{"formula": "InCdS₂Cl", "sg": "P2/m", "xc": "r²SCAN", "CBM effective mass [m0]": 0.22}
{"formula": "NbZr₂HfO₈", "sg": "Pmm2", "case": "+2.4% (001) biaxial strain", "xc": "PBE", "remark": "doubtful: the average over energy may be far from the value at the Fermi level itself, and can even change the other way", "average DOS within approximately ±0.4 eV of the Fermi level [states/eV per atom]": 0.253}
{"formula": "Cd2SSe", "sg": "R-3m", "xc": "PBEsol", "average volume per atom [Å3/atom]": 21.0}
{"formula": "SnAl", "sg": "P3m1", "xc": "PBEsol", "average DOS within approximately ±0.2 eV of the Fermi level [states/eV per atom]": 0.481}
{"formula": "tetragonal barium titanate", "sg": "P4mm", "case": "uniaxial strain ε = +1% along [001]", "xc": "PBEsol", "theoretical direct gap Eg,dir [eV]": 2.257, "measured": "unstrained BaTiO3 (tetragonal, P4mm): smallest direct gap 3.05 eV (single crystal, 298 K, from k^2 extrapolation, optical absorption edge)"}
{"formula": "A15 AuTa₃", "sg": "Pm-3n", "xc": "PBEsol", "mass density [g/cm³]": 17.62, "average nearest-neighbour interatomic distance [Å]": 2.669, "a-axis length [Å]": 5.185, "average distance from the Ta site to its 14 nearest neighbors [Å]": 3.013, "measured": "a = 5.224 Å (A15)"}
{"formula": "magnetite (iron(II,III) oxide)", "sg": "Fd-3m", "xc": "r²SCAN", "remark": "not the ground state", "average volume per atom [Å3/atom]": 10.8, "measured": "volume 10.57 Å³/atom (diffraction)"}
{"formula": "ZnGe2SnTe5", "sg": "P3m1", "xc": "rev-vdW-DF2", "average volume per atom [Å3/atom]": 27.8}
{"formula": "Sc₂Se₂Te", "case": "two-dimensional structure, in-plane εxx = εyy = +0.75%", "xc": "HSE03", "remark": "doubtful", "ionisation energy [eV]": 5.83}
{"formula": "AlCuCo₂", "sg": "P4/mmm", "xc": "PW91", "theoretical Eg [eV]": 0.00}
{"formula": "wurtzite InN", "sg": "P63mc", "xc": "SCAN", "average volume per atom [Å3/atom]": 15.6, "measured": "volume 15.39 Å³/atom (diffraction)"}
{"formula": "SbPt₇", "sg": "Fm-3m", "xc": "GFN1-xTB (tight binding)", "average volume per atom [Å3/atom]": 15.8}
{"formula": "Zn2Au2O5", "sg": "P-3m1", "xc": "PBE+D3(BJ)", "average volume per atom [Å3/atom]": 11.7}
{"formula": "CrHf4NbN6", "sg": "P-3m1", "case": "+1.2% uniaxial strain along [0001]", "xc": "PET-OMat-S (machine-learned potential)", "strain energy per atom [meV per atom]": 1.104, "axial stress under uniaxial loading (tensile positive) [GPa]": 2.625}
{"formula": "RuWO₄", "sg": "Cmmm", "xc": "PBEsol", "average DOS within approximately ±0.2 eV of the Fermi level [states/eV per atom]": 0.496}
{"formula": "Zn₂SrSb₂", "sg": "P-3m1", "case": "under an applied pressure of 2 GPa", "xc": "PBE", "theoretical Eg [eV]": 0.00, "measured": "Zn2SrSb2 (P-3m1) at ambient pressure: band gap 0.27 eV (polycrystal, thermal gap from the Seebeck maximum)"}
{"formula": "Ta2AsP", "sg": "Imm2", "case": "+1.5% uniaxial strain along [100]", "xc": "PBEsol", "theoretical Eg [eV]": 0.00}
{"formula": "Sn₂TiS₆", "sg": "P-3m1", "case": "+0.8% (0001) biaxial strain", "xc": "PBE+D3(BJ)", "average volume per atom [Å3/atom]": 21.4}
{"formula": "trirutile magnesium antimonate", "case": "+1.5% (001) biaxial strain", "xc": "PBE", "perpendicular strain ε⊥ along the (001) normal [%]": -0.808}
{"formula": "Al₆WTa", "sg": "P-6m2", "case": "in the unit cell of TaWCu₆", "xc": "optB88-vdW", "average DOS within approximately ±0.2 eV of the Fermi level [states/eV per atom]": 0.437}
{"formula": "ZnMgO₂", "sg": "Cm", "case": "+2% biaxial strain in (010), no Poisson relaxation", "xc": "rigid-ion Morse (force field)", "strain energy per atom [meV per atom]": 7.970, "mean biaxial stress (tension positive) [GPa]": 5.170}
{"formula": "TiAl₂SrO₆", "sg": "R32", "xc": "AM05", "remark": "doubtful: it includes the strain energy of another functional's geometry", "formation energy per atom [eV per atom]": -2.88}
{"formula": "Rh₄SbAs", "sg": "R-3m", "xc": "PET-OMat-S (machine-learned potential)", "average volume per atom [Å3/atom]": 17.1}
{"formula": "AlGaSc₂O₆", "sg": "P-6m2", "xc": "SCAN", "CBM effective mass [m0]": 0.58}